CdCl$_{2}$·2H$_{2}$O in #12
functional: r2SCAN+rVV10
formation energy per atom: -1.18 eV atom⁻¹

LiRhS$_{4}$ in #14
functional: HSE06 hybrid DFT
calculated band gap: 0.52 eV

Ce3NpO8 in R-3m
functional: r2SCAN+U
formation energy per atom: -3.74 eV atom⁻¹

Ta$_{6}$VW in #65
functional: r2SCAN meta-GGA
formation energy per atom: -0.01 eV atom⁻¹

Y$_{6}$AuS$_{5}$ in #12
functional: r2SCAN meta-GGA
bulk modulus K: 87 GPa

Sr2Pt4ZnSn3 in P-4m2
functional: r2SCAN meta-GGA
ε′(633 nm): -4.7
dielectric loss factor ε″ at 633 nm wavelength: 11

Na$_{2}$LiNpS$_{4}$ in #10
functional: r2SCAN meta-GGA
m*$_{DOS}$ (electrons): 7.5 m₀
300 K effective density of conduction-band states N$_{C}$: 5.1e+20 cm⁻³
energy distance to the next-lowest conduction band with the same spin orientation: 0.01 eV
m$_{h}$: 6.7 m₀
effective hole mass for density of states calculations: 10 m₀
effective density of states for holes at room temperature: 8.1e+20 cm⁻³

C$_{13}$H$_{14}$FNO$_{7}$S in #4
functional: r2SCAN+rVV10
electron mass 13° off the [10−1] direction: 7.2 m₀
m$_{e}$* at 22° from the (100) plane normal: 8.8 m₀

WMoSeS3 in P3m1
functional: r2SCAN+rVV10 shifted to the HSE06 gap
real part of the refractive index at 589 nm with the electric field perpendicular to c: 4.90
n$_{c}$(589 nm): 3.18

C$_{5}$H$_{3}$Ag$_{2}$N$_{3}$O$_{5}$ in #14
functional: r2SCAN+rVV10
atomic volume: 10.6 A^3/atom
expt.: volume = 11.20 Å³/atom (150 K, diffraction)

ZrSnSe$_{4}$ in #31
functional: HSE06 hybrid DFT
calculated band gap: 0.13 eV

Zr$_{2}$FeCo in #225
functional: r2SCAN meta-GGA
⟨V$_{Bader}$⟩(Zr): 14.4 Å^3
⟨V$_{Bader}$⟩(Fe): 18.5 Å^3
⟨V$_{Bader}$⟩(Co): 18.2 Å^3

CuAlTeSe in #24
functional: r2SCAN meta-GGA
magnitude of the Al quadrupole coupling constant: 0.598 MHz
highest zero-field quadrupole resonance frequency of the Al nuclei: 0.161 MHz
principal component of the electric field gradient at the tellurium site: 18.1 ×10²¹ V/m²
Te quadrupolar asymmetry parameter η$_{Q}$: 0.94
principal component of the electric field gradient at the selenium site: -12.3 ×10²¹ V/m²
Se quadrupolar asymmetry parameter η$_{Q}$: 0.53

La$_{2}$RhGe$_{3}$ in #25
functional: r2SCAN meta-GGA
principal component of the electric field gradient at the rhodium site: 11.7 ×10²¹ V/m²
Rh quadrupolar asymmetry parameter η$_{Q}$: 0.14

Cs$_{2}$PaOI$_{5}$ in #107
functional: r2SCAN+rVV10
E$_{hull}$: 46 meV atom⁻¹
E$_{coh}$: 3.87 eV atom⁻¹
mass per unit volume: 4.81 g/cc
formation energy per atom including spin-orbit coupling: -1.804 eV atom⁻¹

Rb2LaPaSe4 in P2/m
functional: r2SCAN+rVV10
magnetic moment per atom: 0.00 Bohr magnetons per atom